At the DFT-LDA level, tetragonal Cs$_2$KMoBrF$_5$ (I4mm) (+1.5% biaxial strain parallel to (001)) shows a largest local magnetic moment (spin contribution) of 2.515 μ_B. According to PET-OMat-S (machine-learned potential), Heusler ScCu$_2$In (remark: without LO-TO splitting) has a top zone-centre optical mode of 223 1/cm. According to r²SCAN+D3(BJ), rhombohedral GaTe (R-3m) (uniaxial [11-20] strain of +1.5%) (remark: without LO-TO splitting) has a top zone-centre optical mode of 289 1/cm. Experimentally, unstrained GaTe (monoclinic, C2/m) has a highest zone-centre phonon of 283.8 cm⁻¹ (angle-resolved polarized Raman). According to PET-MAD-S 1.6 (machine-learned potential), hexagonal SrPt$_3$In$_2$ (P6/mmm) (remark: without LO-TO splitting) has a top zone-centre optical mode of 217 1/cm. At the PET-OMAD-S (machine-learned potential) level, tetragonal IrIn$_6$ (P4/mmm) (-3% (001) biaxial strain, out-of-plane dimension fixed) shows a lowest zone-centre optic mode frequency (negative when imaginary) of 35.49 1/cm. At the SG4 level, B2 PdAl (Pm-3m) (+2.4% biaxial strain parallel to (001)) (remark: doubtful: the k-mesh, or the interpolation on it, may be too coarse) shows a volume per atom of 14.3 A^3/atom. According to PET-OMat-S (machine-learned potential), rhombohedral CsInC$_2$S$_6$ (R-3) has a volume per atom of 27.5 A^3/atom. At the r²SCAN0+SOC level, rhombohedral Ga$_7$As$_3$Sb$_4$ (R3m) shows a calculated band-gap energy of 0.57 eV. According to MS1, tetragonal CsLiHgSe$_2$ (I-4m2) has a volume per atom of 29.4 A^3/atom. At the HSE level, tetragonal Ti$_2$PdCu (P4/mmm) (in the Sc$_2$PdCu lattice) (remark: doubtful; without LO-TO splitting) shows a top zone-centre optical mode of 190 1/cm. According to r²SCAN+D3(BJ), monoclinic Nb$_2$ZrTiS$_4$Se$_4$ (C2/m) has a lowest zone-centre optic mode frequency (negative when imaginary) of 80.46 1/cm. According to r²SCAN, monoclinic BiTeSe (C2/m) (in the SbTeSe lattice) has an average nearest-neighbor distance of 2.688 Å and a Bi-site bond length averaged over the 6 nearest neighbours of 3.059 Å. According to PET-OMat-S (machine-learned potential), monoclinic Cu$_2$HfSe$_3$ (P2$_1$/m) has a G$_H$ of 22.15 GPa, a Young's modulus (Voigt–Reuss–Hill average) of 56.56 GPa, a ν$_H$ of 0.277, a polycrystalline longitudinal elastic wave velocity v$_l$ of 3.213 km/s, a polycrystalline transverse sound velocity of 1.785 km/s and a Debye temperature from elastic wave velocities of 212.5 K. At the GGA-PBEsol level, rhombohedral Cd$_2$Zn$_3$STe$_4$ (R3m) shows a lowest zone-centre optic mode frequency (negative when imaginary) of 23.66 1/cm. According to GGA-PBEsol, tetragonal Au$_2$CuSbSe$_4$ (I-42m) (pressure: 2 GPa) has a volume per atom of 24.2 A^3/atom. At the r²SCANh level, orthorhombic Cd$_2$Mg$_2$STe$_3$ (Pmm2) shows a calculated minimum vertical band gap of 2.264 eV.